With HSE06+D3(BJ), we obtain for SnV$_2$HfS$_8$ in P2/m (FM) a volume of 19.2 Å^3/atom.
Calculations on F in Fmmm (at 2 GPa) with HSE06+D3 yield a volume of 13.2 Å^3/atom.
Calculations on Co$_4$IrTi in F-43m ([001] axis strained uniaxially by +2.4%) with PET-OMat-S (machine-learned potential) yield a volume of 12.3 Å^3/atom.
With DFT-r2SCAN, we obtain for Al$_2$Si$_2$O$_7$ in P2$_1$/m a volume of 10.2 Å^3/atom.
With SevenNet-l3i5 (machine-learned potential), we obtain for Fe$_5$Mn$_2$Ti in I4/mmm (+1.5% equibiaxial strain in (001)) a volume of 11.6 Å^3/atom.
Calculations on Sc5Ag4Al in P4/mmm with DFT-PBEsol yield a volume of 19.3 Å^3/atom.
Calculations on Cs$_2$Te$_3$ in Cmc2$_1$ ([100] axis strained uniaxially by -2%) with DFT-r2SCAN yield a volume of 46.7 Å^3/atom.
With DFT-r2SCAN, we obtain for GaAlCs$_2$C$_4$O$_{12}$ in P-1 ([100] axis strained uniaxially by +2%) a volume of 13.5 Å^3/atom.
Calculations on Ni$_2$MnV in I4/mmm with DFT-r2SCAN (remark: doubtful) yield a volume of 11.7 Å^3/atom.
With DFT-r2SCAN, we obtain for Y6WS12 in R-3 a volume of 23.3 Å^3/atom.
With DFT-PBEsol, we obtain for Pd$_3$MoSi$_2$ in P4/mmm a volume of 14.0 Å^3/atom.
Calculations on Ag$_3$TeO$_3$F$_3$ in R3 with CAM-B3LYP (remark: doubtful: it relaxed to a cell whose proportions differ from the given one's by over 8%) yield a volume of 15.0 Å^3/atom.
With DFT-PBEsol, we obtain for SnGe$_2$SiO$_8$ in Cmmm ([010] axis strained uniaxially by +1.6%) a volume of 9.8 Å^3/atom.
With DFT-HSE06, we obtain for K$_2$TeBrCl$_5$ in I4mm ([100] axis strained uniaxially by -2.4%) a volume of 31.1 Å^3/atom.
With DFT-PBEsol, we obtain for Sr$_5$S$_4$Se in C2/m a volume of 27.3 Å^3/atom.
Calculations on Co3Sb in Pm-3m with revTPSS yield a volume of 12.0 Å^3/atom.
With DFT-r2SCAN, we obtain for Au$_2$La$_3$ in I4/mmm a volume of 28.7 Å^3/atom.
Calculations on Zn$_3$Mg$_4$O$_7$ in R-3m (-2% equibiaxial strain in (0001)) with DFT-r2SCAN yield a volume of 9.2 Å^3/atom.
Calculations on VPt3 in Pm-3m with r²SCAN+rVV10 yield a volume of 14.7 Å^3/atom. Experimentally, VPt3 (Pm-3m) has a volume of 14.59 Å³/atom (diffraction).
With SevenNet-0 (machine-learned potential), we obtain for In$_4$Pd$_3$ in C2/m a volume of 21.5 Å^3/atom.
With DFT-PBEsol, we obtain for La2S2HF in Pmmn a volume of 18.2 Å^3/atom.
Calculations on TaZrSe$_2$Te$_2$ in P-3m1 (P = 2 GPa) with r²SCAN+D3(BJ) yield a volume of 24.8 Å^3/atom.
With PET-OMAD-S (machine-learned potential), we obtain for Sr2MgTe3 in P-3m1 a volume of 32.3 Å^3/atom.
Calculations on ZrCuF$_6$ in I4/m with SevenNet-l3i5 (machine-learned potential) (remark: doubtful: this method may have relaxed the cell to another structure than the given one) yield a volume of 16.8 Å^3/atom.